Formula; Space group; Case; Theory; Remark; Result; measured
epsilon-iron monosilicide; -; external pressure of 12 GPa; PET-OMAD-S (machine-learned potential); without LO-TO splitting; maximum zone-center phonon frequency (no LO-TO splitting) 504 cm-1; FeSi (cubic B20, P213) at ambient pressure: highest zone-centre phonon = 436 cm⁻¹ (Raman scattering)
hexagonal Ni6BAs2; P-62m, no. 189; -; MACE-MPA-0 (machine-learned potential); without LO-TO splitting; maximum zone-center phonon frequency (no LO-TO splitting) 437 cm-1; -
Fe6AlSbN2; Fm-3m; -; GGA-PBE; -; "DOS within ~0.2 eV of EF 0.977 states/eV per atom; spin polarisation near the Fermi level -43.61 %; largest single-site spin moment (m_max) 1.841 μB"; -
HfWN; Cm; -; GGA-PBE; -; "shortest W–X distance (X in the first shell) 2.099 Å; first-shell W bond distance (max.) 2.201 Å"; -
orthorhombic Be2ZnCl6; C222, no. 21; -; GGA-PBEsol; -; mean atomic volume 27.5 Å³/atom; -
orthorhombic Si2GeO6; C222, no. 21; (001) plane strained biaxially by +1.5%; vdW-DF2; -; theoretical minimum vertical band gap 4.654 eV; -
cubic Rb2SiF6; Fm-3m; +1% uniaxial strain along [001]; HSE; -; theoretical band-gap energy 9.10 eV; -
orthorhombic PtCo3Si4; Amm2, no. 38; shear strain of +1.12% between the [100] and [001] directions; GGA-PBEsol; -; theoretical band-gap energy 0.00 eV; -
CoNi3B2; C2; -1.2% biaxial strain in the (100) plane; MACE-MPA-0 (machine-learned potential); -; mean atomic volume 8.7 Å³/atom; -
tetragonal TaMoC2; P4/mmm, no. 123; +2% axial strain in the [110] direction; GGA-PBE; -; mean atomic volume 11.0 Å³/atom; -
AsI3; R-3; -0.8% uniaxial strain along [1-100]; HSE06@PBE; -; theoretical minimum vertical band gap 2.912 eV; -
rhombohedral GaAlNAs; R3m, no. 160; +1% axial strain in the [0001] direction; revPBE; -; "DOS within ~0.2 eV of EF 0.162 states/eV per atom; mean carrier speed at the Fermi energy 4.899 10⁵ m/s"; -
tetragonal SrAl2HfO6; P4/mmm, no. 123; -; GGA-PBEsol; -; mean atomic volume 9.9 Å³/atom; -
BN; P-6m2; at 4 GPa; HSE06@PBE; -; theoretical minimum vertical band gap 5.704 eV; BN (hexagonal (h-BN), P63/mmc): smallest direct gap = 6.45 eV (film, doped, 300 K, photocurrent excitation spectroscopy)
hexagonal Zr2Al3C4; P63/mmc, no. 194; -; SevenNet-l3i5 (machine-learned potential); -; formation energy -0.52 eV per atom; -
AuI (aurous iodide); -; 2D sheet; LDA; -; theoretical band-gap energy 2.03 eV; -
monoclinic Sc2AlN3; C2/c, no. 15; (100) plane strained biaxially by +0.5%; PET-MAD-S 1.6 (machine-learned potential); -; "energy difference ΔE with respect to the unstrained lattice 0.875 meV atom⁻¹; mean biaxial stress (tension positive) 2.593 GPa"; -
demicheleite-(Cl) (BiSCl); Pnma; +4.5% uniaxial strain along [001]; HSE06@PBE; -; theoretical band-gap energy 2.52 eV; unstrained BiSCl (Pnma): band gap = 1.89 eV (experimental value quoted from Springer Materials)
tetragonal Mn6RuPtN2; P4/mmm, no. 123; -; MACE-MPA-0 (machine-learned potential); -; mean atomic volume 11.2 Å³/atom; -
orthorhombic Cd2OFCl; Cmme, no. 67; -; GGA-PBE; -; effective mass of electrons 0.28 m₀; -
rhombohedral ordered PbHf0.5Ti0.5O3; R3m, no. 160; -; GGA-PBEsol; -; "directionally averaged hole effective mass (harmonic mean) 0.594 m₀; Voigt–Reuss–Hill shear modulus 44.04 GPa; Hill-averaged Young's modulus 119.9 GPa; relative energy E_rel (reference: Imm2 structure) -0.22 meV atom⁻¹; ν (Hill average) 0.361"; -
LaLi2; P6/mmm; -; GGA-PBE; -; formation energy 0.11 eV per atom; -
V3Ge; P63/mmc; -; GGA-PBEsol; -; formation energy -0.23 eV per atom; V3Ge (cubic, Pm-3n): formation enthalpy = -141.2 kJ/mol (298 K)
trigonal Ni3AgIn6; P3m1, no. 156; (11-20) plane strained biaxially by -1.2%; PET-MAD-S 1.6 (machine-learned potential); -; "energy difference ΔE with respect to the unstrained lattice 2.686 meV atom⁻¹; mean biaxial stress (tension positive) -2.014 GPa"; -
orthorhombic TiCoSi; Pnma, no. 62; -1.5% axial strain in the [010] direction; optB88-vdW; doubtful: the average over energy may be far from the value at the Fermi level itself, and can even change the other way; DOS within ~0.4 eV of EF 0.808 states/eV per atom; -
SrAu2; P6/mmm; -; PBE+D3(BJ); without LO-TO splitting; maximum zone-center phonon frequency (no LO-TO splitting) 128 cm-1; -
2H delafossite silver aluminium oxide; -; (0001) plane strained biaxially by +0.5%; r²SCAN; -; theoretical band-gap energy 2.00 eV; unstrained AgAlO2 (Pna21): band gap = 2.95 eV (powder)
tetragonal CoCuInAl; P4mm, no. 99; -; GGA-PBE; -; "ρ_calc 7.609 g/cm^3; mean nearest-neighbor separation 2.567 Å; a 3.005 Å; c-axis lattice parameter 6.389 Å; average Co-site bond length (13 nearest neighbors) 2.740 Å"; -
trigonal NbSbCl; P3m1, no. 156; -; PBE+D3(BJ); -; mean atomic volume 21.6 Å³/atom; -
hexagonal LaFe3Sn2; P6/mmm, no. 191; -; GGA-PBE; -; "a 5.646 Å; c-axis lattice parameter 4.236 Å; ρ_calc 7.723 g/cm^3; mean nearest-neighbor separation 2.770 Å; shortest Sn–X distance (X in the first shell) 2.672 Å; first-shell Sn bond distance (max.) 2.672 Å"; -
orthorhombic TiSi (titanium monosilicide); Cmmm, no. 65; (001) plane strained biaxially by +4.5%; PW91; -; theoretical band-gap energy 0.00 eV; unstrained TiSi (Pnma): band gap = 0 eV (metallic, no gap)
γ-gallium monoselenide; -; -; HSE06@PBE; -; theoretical band-gap energy 1.40 eV; band gap = 2.0 eV